Calculated properties

Crystal & Space group & Theory & Result & experimental value \\
\hline
gadolinium oxytelluride & I4/mmm & r²SCAN & atomic volume 19.8 Å³/atom & volume = 19.67 Å³/atom (diffraction) \\
actinium oxide & P-3m1 & r2SCAN, of the electrons alone, at long wavelengths & refractive index 2.046; birefringence 0.011 & - \\
Ir3Co & I4/mmm & r²SCAN & magnetic moment 0.66 μB per atom & - \\
Ta22Cu3S36 & Cm & r²SCAN & atomic volume 18.2 Å³/atom & - \\